compound & symmetry & system & experiment & functional & result \\
\hline
orthorhombic Br9 Cs2 Rb7 & Amm2, orthorhombic & - & - & r²SCAN & theoretical density 3.06 g/cc; E$_{compound}$ − E$_{competing}$ phases 54 meV per atom; cohesive energy (E$_{coh}$) 2.98 eV/atom \\
rhombohedral Ca1 Ce1 S2 & R$\bar{3}$m, rhombohedral & - & - & PBE & elastic shear modulus 42 GPa; Young's modulus 104 GPa \\
rhombohedral La1 Na1 Se2 & R$\bar{3}$m, rhombohedral & - & - & r²SCAN & bulk modulus B 36 GPa \\
Ba3FeSbO7 & I4mm & - & - & r²SCAN+U & theoretical density 6.43 g/cc \\
monoclinic Ba1 Ce1 Mo2 O6 & P2$_1$, monoclinic & - & - & a test of r²SCAN+U's magnetic order (no splitting calculated) & average altermagnetic spin splitting (HSE06) 0.000 eV \\
tetragonal Ba1 Mo1 O6 Si2 & I4/m, tetragonal & - & - & r²SCAN+U & theoretical density 4.24 g/cc; E$_{compound}$ − E$_{competing}$ phases 48 meV per atom \\
tetragonal Cl2 O4 Pd3 Sr2 & I4/mmm, tetragonal & - & - & r²SCAN & largest local moment 0.07 μB; spontaneous magnetization 0.02 T; absolute spin polarisation at the Fermi level 50 %; energy advantage of parallel spin alignment over the best alternative arrangement 1 meV per magnetic atom \\
tetragonal B2 Mn1 O4 & I422, tetragonal & - & - & r²SCAN+U & theoretical bandgap energy 4.9 eV \\
trigonal B2 Lu3 S4 Zr3 & P$\bar{3}$m1, trigonal & no spin & - & PBE & cell volume per atom 18 Å³ per atom \\
hexagonal Co1 Ge1 Mn1 & P$\bar{6}$2m, hexagonal & - & - & r²SCAN & cell volume per atom 13 Å³ per atom \\
L10-ordered MnIr & - & - & - & PBE & net spin moment 0.0 μB per atom \\
triclinic Fe1 Li1 Ni1 O8 V2 & P1, triclinic & - & - & r²SCAN+U & theoretical density 4.00 g/cc; E$_{compound}$ − E$_{competing}$ phases 15 meV per atom \\
tetragonal In3 La2 & P4/mbm, tetragonal & - & - & r²SCAN & cell volume per atom 30 Å³ per atom \\
PbGaO(BO3) & P21/m & - & PbGaO(BO3) (Pnma): volume = 12.14 Å³/atom (299 K, diffraction) & r²SCAN & cell volume per atom 12 Å³ per atom \\
monoclinic Cl2 Pd1 & C2/c, monoclinic & - & - & HSE06 & theoretical bandgap energy 2.4 eV \\
tetragonal Hf1 O6 Zr2 & P4$_2$/nmc, tetragonal & - & - & r²SCAN & ΔE$_f$ -3.7 eV/atom \\
monoclinic Au1 Cl1 I2 & P2$_1$/m, monoclinic & - & - & r²SCAN+rVV10 & E$_{compound}$ − E$_{competing}$ phases 44 meV per atom \\
cubic Cu3 Dy3 Sb4 & I$\bar{4}$3d, cubic & - & - & PBE & cell volume per atom 22 Å³ per atom \\
hexagonal Cs2 F6 Hg1 Zn1 & P$\bar{6}$m2, hexagonal & - & - & r²SCAN+rVV10 & cell volume per atom 18 Å³ per atom \\
rhombohedral Li1 O1 S1 Ta1 & R$\bar{3}$m, rhombohedral & - & - & r²SCAN & bulk modulus B 124 GPa \\
RhAl2 & Pnma & - & - & r²SCAN & cell volume per atom 15 Å³ per atom \\
triclinic Be1 O6 V2 & P$\bar{1}$, triclinic & - & - & HSE06 & theoretical minimum vertical gap between the valence and conduction bands 4.27 eV \\
monoclinic B2 Be2 Cu3 S7 & C2, monoclinic & no spin & - & PBE & cell volume per atom 15 Å³ per atom \\
monoclinic B1 C1 O6 V2 & P2/c, monoclinic & - & - & r²SCAN & largest local moment 2.05 μB; spontaneous magnetization 0.63 T; absolute spin polarisation at the Fermi level 100 %; energy advantage of parallel spin alignment over the best alternative arrangement 2.9 meV per magnetic atom \\